compound; symmetry; case; theory; remark; result; measured
TaZrSe4; #15; aluminum atom occupying a zirconium lattice site, doped with 25% aluminum; PBE+D3(BJ); -; density of states within about 0.4 eV of the Fermi level 0.370 states/eV per atom; -
Cu3Sn (0001) surface; #194; 8.5 Å thick; GGA-PBEsol; -; "mean distance to the nearest neighbour 2.597 Å; distance between the film's outermost nuclei 6.716 Å; shortest distance between two atoms 2.549 Å"; -
Cu2SO; -; 2D sheet; GGA-PBEsol; doubtful: the average over energy may be far from the value at the Fermi level itself, and can even change the other way; density of states within about 0.4 eV of the Fermi level 0.446 states/eV per atom; -
Ag2InGaSe4; C2; neutral Ga vacancy, under +2.4% of biaxial strain in the (110) plane, 32-atom cell, from the pure elements; MACE-MPA-0 (machine-learned potential); -; formation energy 3.06 eV; -
iron diantimonide (FeSb2); -; thin (001)-oriented layer, t ≈ 8 Å, outermost Fe atoms replaced with Ni; rVV10; -; "density of states within about 0.2 eV of the Fermi level 0.878 states/eV per atom; spin polarisation near the Fermi level -30.09 %; largest spin moment on one atom 1.388 μB"; -
CoNiAl2 (100) surface; #4; 4.6 Å thick; PET-OMat-S (machine-learned potential); -; surface energy 1.78 J/m²; -
ordered Ga0.5Al0.5N (100) surface; #31; 9.4 Å thick; PBE+D3(BJ); doubtful: it includes the strain energy of another functional's geometry; surface energy 2.38 J/m²; -
GaAl3Sb3As; Pm; -; PET-MAD-S 1.6 (machine-learned potential); -; formation energy -0.30 eV per atom; -
CsRbS3; #36; -; SevenNet-l3i5 (machine-learned potential); -; "shear modulus (Hill average) 4.92 GPa; Young's modulus (Hill average) 12.81 GPa; Poisson's ratio (Hill average) 0.301; longitudinal speed of sound in a polycrystal 2.389 km/s; transverse speed of sound in a polycrystal 1.275 km/s; elastic Debye temperature 130.3 K"; -
AlNO4 (100) surface; #4; 3.9 Å thick; PBE0@PBE; -; electron affinity 1.85 eV; -
Sb6Se2Te7; #12; -; HSE06; -; computed smallest direct gap 0.441 eV; -
ordered In0.5Ga0.5Bi (11-20) surface; #156; 9.2 Å thick; GGA-PBEsol; -; "mean distance to the nearest neighbour 2.772 Å; distance between the film's outermost nuclei 7.782 Å; shortest distance between two atoms 2.711 Å"; -
B1 zinc(II) oxide; -; copper atom occupying a zinc lattice site, 1 of 16 replaced; GGA-PBEsol; doubtful; "net spin moment of the cell 1 μB; largest spin moment on one atom 0.558 μB"; -
hafnium orthosilicate (HfSiO4); #5; -; GGA-PBE; -; formation energy -3.02 eV per atom; HfSiO4 (I41/amd): formation enthalpy = -2050 kJ/mol (powder, 298 K, drop solution calorimetry)
boron monophosphide (BP); -; neutral vacancy on the boron sublattice in a sheet, 32-site supercell; LDA; -; "computed widest gap near the Fermi level 0.907 eV; computed gap between filled and empty levels 0.000 eV"; -
ordered Si0.5Sn0.125Ge0.375; #6; -; GGA-PBE; -; energy of mixing from SiGe and SiSn in the Pm structure 11.88 meV/atom; -
ordered W0.5Mo0.5O3; #99; tantalum atom occupying a tungsten lattice site, 1 of 4 replaced; GGA-PBE; -; "lattice constant a 5.352 Å; lattice constant c 4.067 Å; mean distance from the doped site to its 5 nearest neighbours 1.948 Å; change in volume per atom 0.781 %"; -
MoSSe; P-3m1; sheet, 4 layers; PET-OMat-S+D3(BJ) (machine-learned potential); -; cleavage energy 0.57 J/m²; -
Cs2PdPt2S4; #12; -; GGA-PBEsol; -; "mean distance from Pt to its 4 nearest neighbours 2.340 Å; mean distance from Pd to its 4 nearest neighbours 2.351 Å"; -
InN; F-43m; -; GFN1-xTB (tight binding); -; "shear modulus (Hill average) 30.68 GPa; Young's modulus (Hill average) 81.30 GPa; elastic constant C11 110.5 GPa; elastic constant C12 61.04 GPa; elastic constant C44 35.45 GPa; Poisson's ratio (Hill average) 0.325"; -
ordered Ge0.25Si0.75; #156; neutral interstitial hydrogen atom, Si-rich case, periodic cell with 48 atoms; r²SCAN; doubtful: it includes the strain energy of another functional's geometry; formation energy 1.80 eV; -
sodium hexafluoroarsenate(V) (NaAsF6); #225; (001) surface, 12.1 Å thick; GGA-PBEsol; -; ionization potential 9.66 eV; -
4H-copper (0001) surface; -; 10.4 Å thick; GGA-PBEsol; doubtful: the k-mesh, or the interpolation on it, may be too coarse; surface energy 1.64 J/m²; Cu (Fm-3m): mean surface energy = 1.7 J/m² (approximate, solid-vapour)
Sn3PtSe8; #164; -; LDA; doubtful: it relaxed to a cell whose proportions differ from the given one's by over 8%; formation energy -0.35 eV per atom; -